First-principles data

Zn6Ti3Si2Ge (C2/m, No. 12) by PET-MAD-S 1.6 (machine-learned potential) => bulk modulus 108 GPa
ordered In1.5Ga0.5STe2 (P1, No. 1) by PBEsol => energy of formation -0.35 eV per atom
In2Al2As3Bi (Pmm2, No. 25) by r2SCAN => energy of formation -0.35 eV per atom
GeSi4C5 (I-4) by r2SCAN => volume 10.6 Å³ per atom
Sr7CaAs4 (R3m), on the lattice of Sr7CaP4 by PBEsol => density of states within about 0.4 eV of the Fermi level 0.564 states/eV per atom
indium(II) selenide (Pnnm, No. 58) by r2SCAN+D3(BJ) => calculated band gap 1.24 eV [experimental value: InSe (γ, R3m): band gap 1.26 eV (single crystal, 300 K, direct)]
AgNa2Au (I-4m2, No. 119) by PET-MAD-S 1.6 (machine-learned potential) (remark: doubtful: the cell and its end members may not have kept one structure) => energy of mixing from AuAg3 and AuNa3 in the I4/mmm structure -33.55 meV/atom
In3Al2P5 (I-4m2), -2% biaxial strain in the (001) plane by HISS => calculated smallest direct gap 2.407 eV [experimental value: In3Al2P5 (alloy, P63mc): band gap 2.23 eV (nanostructure, 300 K, photoluminescence)]